{"compound": "Ba5Sn2", "space_group": "Ibam", "method": "r²SCAN", "field gradient Vzz (Sn) [×10²¹ V/m²]": -2.94, "field gradient's asymmetry (Sn)": 0.02}
{"compound": "As2TeSeI2", "space_group": "Pm", "method": "r2SCAN+rVV10", "field gradient Vzz (Te) [×10²¹ V/m²]": -11.5, "field gradient's asymmetry (Te)": 0.51, "field gradient Vzz (Se) [×10²¹ V/m²]": -11.2, "field gradient's asymmetry (Se)": 0.21}
{"compound": "knebelite (MnFeSiO4)", "method": "r2SCAN+U", "field gradient Vzz (Mn) [×10²¹ V/m²]": 3.07, "field gradient's asymmetry (Mn)": 0.77, "quadrupole coupling size (Mn) [MHz]": 24.5, "highest NQR line (Mn) [MHz]": 6.72, "field gradient Vzz (Fe) [×10²¹ V/m²]": 19.1, "field gradient's asymmetry (Fe)": 0.25}
{"compound": "AgBi2SnSe5", "space_group": "Cmc21", "method": "r2SCAN+rVV10", "field gradient Vzz (Ag) [×10²¹ V/m²]": -8.86, "field gradient's asymmetry (Ag)": 0.29, "field gradient Vzz (Sn) [×10²¹ V/m²]": -0.35, "field gradient's asymmetry (Sn)": 0.37}
{"compound": "Sb", "space_group": "I41/amd", "method": "r2SCAN+rVV10", "field gradient Vzz (Sb) [×10²¹ V/m²]": 1.21, "field gradient's asymmetry (Sb)": 0.00, "quadrupole coupling size (Sb) [MHz]": 15.9, "highest NQR line (Sb) [MHz]": 4.78, "experimental value": "Sb (R-3m): quadrupole coupling = 71.613 MHz (for Sb, for ¹²¹Sb, at 298 K, by nuclear quadrupole resonance, on a polycrystal), NQR frequency = 21.51 MHz (for Sb, for ¹²¹Sb, at room temperature, by pulsed nuclear quadrupole resonance, on a powder)"}
{"compound": "BaLaAuSe3", "space_group": "Cmcm", "method": "r2SCAN+rVV10", "field gradient Vzz (Ba) [×10²¹ V/m²]": -2.69, "field gradient's asymmetry (Ba)": 0.52, "quadrupole coupling size (Ba) [MHz]": 15.4, "highest NQR line (Ba) [MHz]": 8.02, "field gradient Vzz (La) [×10²¹ V/m²]": 3.32, "field gradient's asymmetry (La)": 0.37}
{"compound": "Ba4Y2Cu5FeO14", "space_group": "Cmmm", "method": "r2SCAN+U", "field gradient Vzz (Ba) [×10²¹ V/m²]": 8.94, "field gradient's asymmetry (Ba)": 0.93, "quadrupole coupling size (Ba) [MHz]": 51.0, "highest NQR line (Ba) [MHz]": 29.0, "field gradient Vzz (Y) [×10²¹ V/m²]": -1.88, "field gradient's asymmetry (Y)": 0.69}
{"compound": "Mg2CoPt9", "space_group": "P4/mmm", "method": "r²SCAN", "field gradient Vzz (Mg) [×10²¹ V/m²]": 0.04, "field gradient Vzz (Co) [×10²¹ V/m²]": -2.74, "field gradient's asymmetry (Co)": 0.00, "quadrupole coupling size (Co) [MHz]": 27.8, "highest NQR line (Co) [MHz]": 5.95}
{"compound": "Ba6ZnCo5Si6O24", "space_group": "P1", "method": "r2SCAN+U", "field gradient Vzz (Zn) [×10²¹ V/m²]": 3.26, "field gradient's asymmetry (Zn)": 0.66, "quadrupole coupling size (Zn) [MHz]": 9.62, "highest NQR line (Zn) [MHz]": 2.69}
{"compound": "MgAg4Au4", "space_group": "I4/mmm", "method": "r²SCAN", "field gradient Vzz (Mg) [×10²¹ V/m²]": 0.38, "field gradient's asymmetry (Mg)": 0.00, "quadrupole coupling size (Mg) [MHz]": 1.83, "highest NQR line (Mg) [MHz]": 0.549, "field gradient Vzz (Ag) [×10²¹ V/m²]": -2.87, "field gradient's asymmetry (Ag)": 0.65}
{"compound": "Rh4IrZn", "space_group": "Pmmm", "method": "r²SCAN", "field gradient Vzz (Zn) [×10²¹ V/m²]": 3.60, "field gradient's asymmetry (Zn)": 0.27, "quadrupole coupling size (Zn) [MHz]": 10.6, "highest NQR line (Zn) [MHz]": 3.14}
{"compound": "La2NiGa2", "space_group": "C2/m", "method": "r²SCAN", "field gradient Vzz (Ni) [×10²¹ V/m²]": -6.01, "field gradient's asymmetry (Ni)": 0.59, "quadrupole coupling size (Ni) [MHz]": 23.5, "highest NQR line (Ni) [MHz]": 12.4}
{"compound": "Na2Ba6Si4O15", "space_group": "P21/c", "method": "r²SCAN", "field gradient Vzz (Na) [×10²¹ V/m²]": 1.25, "field gradient's asymmetry (Na)": 0.54, "quadrupole coupling size (Na) [MHz]": 3.16, "highest NQR line (Na) [MHz]": 1.65}
{"compound": "CaAgZnCl5", "space_group": "C2/c", "method": "r2SCAN+rVV10", "field gradient Vzz (Ag) [×10²¹ V/m²]": 8.79, "field gradient's asymmetry (Ag)": 0.82, "field gradient Vzz (Ca) [×10²¹ V/m²]": 1.93, "field gradient's asymmetry (Ca)": 0.78, "quadrupole coupling size (Ca) [MHz]": 1.91, "highest NQR line (Ca) [MHz]": 0.382}
{"compound": "Ba6Rh2Se", "space_group": "Pnnm", "method": "r²SCAN", "field gradient Vzz (Rh) [×10²¹ V/m²]": 1.13, "field gradient's asymmetry (Rh)": 0.96, "field gradient Vzz (Se) [×10²¹ V/m²]": -3.64, "field gradient's asymmetry (Se)": 0.48}
{"compound": "Fr2O2", "space_group": "Immm", "method": "r2SCAN+rVV10", "field gradient Vzz (Fr) [×10²¹ V/m²]": 3.71, "field gradient's asymmetry (Fr)": 0.84, "field gradient Vzz (O) [×10²¹ V/m²]": 29.2, "field gradient's asymmetry (O)": 0.04, "quadrupole coupling size (O) [MHz]": 18.1, "highest NQR line (O) [MHz]": 5.42}